PBEsol run on Cd2SSe (#156), -4.5% biaxial strain in the (0001) plane, other dimensions held finished: wavenumber of the lowest-lying optical phonon at the Brillouin zone centre (negative if imaginary) = 19.02 cm^-1
r2SCAN run on Tl3AsSe3 (R3m), at 3 GPa finished: unit-cell parameter a = 9.688 Å, lattice parameter c = 6.991 Å, ρ = 8.110 g/cm^3, mean distance to the closest neighbouring atom = 2.697 Å, shortest bond length from Tl to its first coordination sphere = 3.110 Å, relative volume variation = -10.20 % [measured: Tl3AsSe3 (R3m) at ambient pressure: a = 9.8, c = 7.08 Å, density 7.83 g/cm³]
PBEsol run on Al6Se5S, sheet, +1% biaxial strain in its plane finished: mean distance to the closest neighbouring atom = 2.416 Å, out-of-plane distance between the outermost atoms = 4.943 Å, shortest bond length from S to its first coordination sphere = 2.337 Å, maximum distance from S to its first-shell neighbors = 2.337 Å
rev-vdW-DF2 run on WVP2Cl2 (#187), on the lattice of WMoP2Cl2 finished: DOS within ~0.2 eV of E_F = 0.850 states/eV per atom
HSE06 run on SnO, atomically thin sheet, +1% biaxial strain in its plane finished: calculated energy band gap = 3.2 eV
HSE03 run on Hf3ZrO8 (Pmm2) finished: calculated energy band gap = 5.9 eV
r2SCAN+rVV10 run on LiAuO (#15), at 2.5 GPa finished: calculated energy band gap = 0.8 eV
TPSS run on BVC2 (P3m1) finished: DOS within ~0.2 eV of E_F = 0.324 states/eV per atom
PBEsol run on Ge3Si (P3m1) (remark: without LO-TO splitting) finished: highest-frequency Γ mode without LO–TO splitting = 389 cm^-1
GFN1-xTB (tight binding) run on In2AlP3 (#156) finished: cell volume per atom = 25 A^3/atom
PBE run on Fe2Co3Ni3 (P-4m2), -3% biaxial strain in the (001) plane, other dimensions held finished: mean distance to the closest neighbouring atom = 2.441 Å, shortest bond length from Ni to its first coordination sphere = 2.441 Å, maximum distance from Ni to its first-shell neighbors = 2.463 Å
PBEsol run on Ni2InBi (Pmn21), +3.6% uniaxial strain along [010], other dimensions held finished: DOS within ~0.2 eV of E_F = 0.641 states/eV per atom, strain energy per atom = 8.048 meV/atom, σ_uniaxial (tensile > 0) = 4.159 GPa
SevenNet-l3i5 (machine-learned potential) run on MoTi2Cr2N5 (R3m) finished: wavenumber of the lowest-lying optical phonon at the Brillouin zone centre (negative if imaginary) = -36.56 cm^-1
PBEsol run on Lu2AsPO8 (#119), +1.6% biaxial strain in the (100) plane, other dimensions held finished: calculated lowest direct band-gap energy E_dir = 3.937 eV
PBE run on ScInN2 (#59) finished: incompressibility = 177 GPa
PBEsol run on CaCH2O3Cl (#12), -1% biaxial strain in the (001) plane finished: cell volume per atom = 11 A^3/atom [measured: unstrained CaCH2O3Cl (C2/m): volume 11.88 Å³/atom (diffraction)]
PBE run on PtCuAl2 (#123) finished: enthalpy of formation = -0.6 eV/atom
MACE-MPA-0 (machine-learned potential) run on CoAg (P-6m2), -3% biaxial strain in the (11-20) plane finished: strain energy per atom = 14.88 meV/atom, half-trace of the in-plane stress tensor (compression negative) = -5.165 GPa
PBEsol run on Li2InV (#194), at 2 GPa finished: DOS within ~0.2 eV of E_F = 0.821 states/eV per atom, degree of spin polarisation around E_F = 43.96 %, maximum site-projected spin moment = 2.344 Bohr magnetons
PBE run on Co2NiPt (#139) finished: DOS within ~0.2 eV of E_F = 1.052 states/eV per atom, average band velocity magnitude at E_F = 3.162 10⁵ m/s, degree of spin polarisation around E_F = -68.43 %, maximum site-projected spin moment = 1.772 Bohr magnetons
r2SCAN run on RuCrCN (#186), at 5 GPa finished: calculated energy band gap = 0.0 eV
PET-OMAD-S (machine-learned potential) run on SnSiGe2 (I-42d), -3% biaxial strain in the (001) plane finished: cell volume per atom = 24 A^3/atom
PBE run on SnF2 (#92) finished: wavenumber of the lowest-lying optical phonon at the Brillouin zone centre (negative if imaginary) = 31.30 cm^-1
PBEsol run on Pr3InN (#221) finished: cell volume per atom = 23 A^3/atom [measured: volume 25.14 Å³/atom (diffraction)]
PBEsol run on WMoGeSi3 (#99) finished: density of states at the Fermi level = 0.104 states/eV per atom
PBEsol run on face-centered cubic Pt finished: incompressibility = 290 GPa [measured: bulk modulus 282.7 GPa (fcc, 298 K, derived from single-crystal elastic constants)]
PBE0@PBE run on KCaPbNbO6 (#216) finished: calculated energy band gap = 4.3 eV
LDA run on BaSrZr2O6 (#123), at 6 GPa finished: cell volume per atom = 14 A^3/atom
Tersoff (force field) run on 4H-Ge, +2.25% biaxial strain in the (10-10) plane, other dimensions held (remark: without LO-TO splitting) finished: highest-frequency Γ mode without LO–TO splitting = 318 cm^-1 [measured: Ge (Fd-3m): highest zone-centre phonon 300 cm⁻¹ (at room temperature, by Raman spectroscopy, on intrinsic Ge)]
HSEsol run on Mg4TiN4 (P-43m) finished: calculated energy band gap = 3.4 eV
LDA run on TaNbN2 (#10) finished: cell volume per atom = 10 A^3/atom
PBEsol run on TiSiC2 (#156), +2% biaxial strain in the (0001) plane, other dimensions held finished: calculated lowest direct band-gap energy E_dir = 1.333 eV